{"formula": "Mg4CdSnS6", "sg": "No. 10", "xc": "BLYP", "formation energy [eV per atom]": -1.1}
{"formula": "SiPd2", "sg": "No. 139", "xc": "GGA-PBEsol", "volume [Å³ per atom]": 14, "lab value": "SiPd2 (P-62m): volume 13.94 Å³/atom (diffraction)"}
{"formula": "Cu3Si2GeP6", "sg": "No. 5", "xc": "GGA-PBEsol", "volume [Å³ per atom]": 18}
{"formula": "Na2CN2", "sg": "C2/m", "case": "-1% biaxial strain in the (001) plane", "xc": "TASK", "remark": "doubtful: the differences between the cells may be largely numerical noise or rounding", "calculated band gap [eV]": 5.7}
{"formula": "ordered KTa0.5Nb0.5O3", "sg": "No. 8", "case": "+2% uniaxial deformation along [001], cell otherwise fixed", "xc": "PET-OMAD-S (machine-learned potential)", "remark": "doubtful", "energy relative to the unstrained cell [meV/atom]": 2.789, "uniaxial stress, positive in tension [GPa]": 3.083}
{"formula": "Cu3MnSe2S2", "sg": "Cmm2", "xc": "PET-OMat-S (machine-learned potential)", "formation energy [eV per atom]": -0.3}
{"formula": "SrMgAg2Au3", "sg": "No. 5", "xc": "r²SCAN", "mean distance from the Sr site to its 20 nearest neighbours [Å]": 3.520}
{"formula": "C10H14O4Pt", "sg": "No. 2", "case": "at p = 1.5 GPa", "xc": "rVV10", "electron effective mass [electron masses]": 2.60}
{"formula": "BeHg3S2Te2", "sg": "No. 160", "xc": "optB88-vdW", "volume [Å³ per atom]": 28}
{"formula": "Ag2AsOF5", "sg": "No. 44", "xc": "LAK", "electron effective mass [electron masses]": 0.53}
{"formula": "Pb3S2Te", "sg": "No. 164", "case": "ordered P3m1 structure with 17% unlike-atom pairs", "xc": "HSE", "volume [Å³ per atom]": 29}
{"formula": "SnCl2 (stannous chloride)", "sg": "No. 164", "xc": "rev-vdW-DF2", "energy relative to the Pnma structure [meV/atom]": 70.32}